Task: estimate the r²SCAN+rVV10 result for Zn6Ga5SbSe16 (space group P-4, tetragonal).
Answer: theoretical density 5.27 g cm⁻³, energy relative to the most stable decomposition products 44 meV/atom and cohesive energy (E_coh) 3.21 eV/atom

Task: estimate the DFT (r2SCAN) result for Mn2Co3IrSi2 (space group Pn-3m, cubic).
Answer: total magnetic moment per atom 1.25 Bohr magnetons per atom

Q: What does PBEsol against the same mixture relaxed again give for BiZn2Ta3O12 (space group P-421m) (compare: mixture)?
A: The ΔE vs. competing-phase mixture (PBEsol) is 49 meV/atom.

Q: What does DFT (r2SCAN) give for LiZr2N3 (space group C2/m, monoclinic)?
A: The effective static dielectric constant seen by a point charge is 116.7.

Q: What does hybrid DFT (HSE06) give for BaRu(SO4)2 (space group P-3, trigonal)?
A: The E_form is -1.69 eV/atom.

Q: What does r²SCAN+rVV10 give for CsNd12Te14 (space group Pmm2, orthorhombic)?
A: The weighted surface energy γ̄ (Wulff shape) is 0.40 J/m^2, the area fraction of the dominant facet family in the Wulff shape is 63 %, the equilibrium morphology flatness is 2.9, the elongation of the equilibrium morphology is 1.08, the Wadell sphericity of the Wulff polyhedron is 0.73 and the formation energy at a particle size of 5 nm is -1.534 eV/atom.

Q: What does PBE0 give for CrV5F24 (space group P-1, triclinic)?
A: The average volume per atom is 14.6 Å3/atom.

Task: estimate the HSE06+D3 result for Cs6Sb2Se7 (space group P21).
Answer: E_form -1.06 eV/atom

Task: estimate the DFT (r2SCAN) result for RbSc2B2O2 (space group P-3m1, trigonal).
Answer: E_form -1.93 eV/atom

Task: estimate the r²SCAN+U result for Sr3Ru4O16 (space group P-4, tetragonal).
Answer: incompressibility 41 GPa

Task: estimate the DFT (r2SCAN) result for CaLaN3 (space group I41md).
Answer: theoretical density 4.87 g cm⁻³, energy relative to the most stable decomposition products 13 meV/atom and cohesive energy (E_coh) 5.06 eV/atom

Q: What does DFT (r2SCAN) give for the (100) surface plane of KSr2Si2PN6 (space group P2_1/c, monoclinic)?
A: The ionisation energy is 2.37 eV.

Experiment gives NbAs (I41md) a bulk modulus of 180 GPa (tetragonal, high-pressure XRD).
Task: estimate the DFT (r2SCAN) result for NbAs (space group I41md).
Answer: incompressibility 172 GPa

Q: What does DFT (r2SCAN) give for Ir19Al18Si24 (space group I4/mmm, tetragonal)?
A: The total magnetic moment per atom is 0.00 Bohr magnetons per atom.

Task: estimate the r²SCAN+rVV10 result for LiTaB3 (space group R-3m, rhombohedral).
Answer: E_form -0.57 eV/atom

Q: What does r²SCAN+U+rVV10 give for In2Ti5O11 (space group P2_1/m, monoclinic)?
A: The computed smallest valence-to-conduction band separation at the same k-point is 1.68 eV.

Q: What does hybrid DFT (HSE06) give for Mo2B9P13 (space group R3m, rhombohedral)?
A: The computed energy band gap is 0.66 eV.

Q: What does DD-r²SCANH with spin-orbit coupling give for BaPa2O6 (space group C2/m, monoclinic)?
A: The computed energy band gap is 5.02 eV.

Q: What does r²SCAN+rVV10 give for a neutral Te vacancy defect in BiSbTe (space group Pnma, orthorhombic) (μ_Te at the Te-rich limit)?
A: The formation energy is 1.50 eV.

Task: estimate the DFT (r2SCAN) result for the (321) surface of Ca4Ir7As6 (space group Im-3m).
Answer: surface formation energy 1.27 J/m^2

Task: estimate the DFT (r2SCAN) result for Cu6SnWS8 (space group P-4m2).
Answer: modulus of elasticity in shear 26 GPa and Young's modulus E 70 GPa

Task: estimate the RPA, on RPBE's structures result for the (10-14) surface plane of ordered Hf0.5Ti0.5N (space group R-3m, rhombohedral) (sites: 2).
Answer: RPA adsorption energy of CO -0.53 eV

Task: estimate the DFT (r2SCAN) result for Ca25NiS24 (space group Immm, orthorhombic).
Answer: E_form -2.34 eV/atom

Task: estimate the DFT (r2SCAN) result for Li2GdSiN3 (space group C2/m).
Answer: maximum local magnetic moment 6.86 μB, saturation magnetic polarisation Js 0.00 T and FM stabilisation energy against the most favourable competing order -2 meV per magnetic atom